Calculated properties

Calculations on FePt2Ni (space group P4/mmm) (+0.75% biaxial strain in the (001) plane) with PET-OMat-S (machine-learned potential) yield a V/N of 13.8 Å³ per atom. With r²SCAN, we obtain for monoclinic Se8Sn2TiW (space group C2/m, No. 12) (-0.5% biaxial strain parallel to (001)) a V/N of 25.5 Å³ per atom. With r²SCAN+D3(BJ), we obtain for monoclinic tetrathiafulvalene (C6H4S4) a V/N of 13.5 Å³ per atom. Experiment gives it a volume of 14.38 Å³/atom (290 K, diffraction). Calculations on tetragonal Cu2Ir4TiZr (space group P4/mmm, No. 123) (at 8 GPa) with r²SCAN yield a V/N of 14.0 Å³ per atom.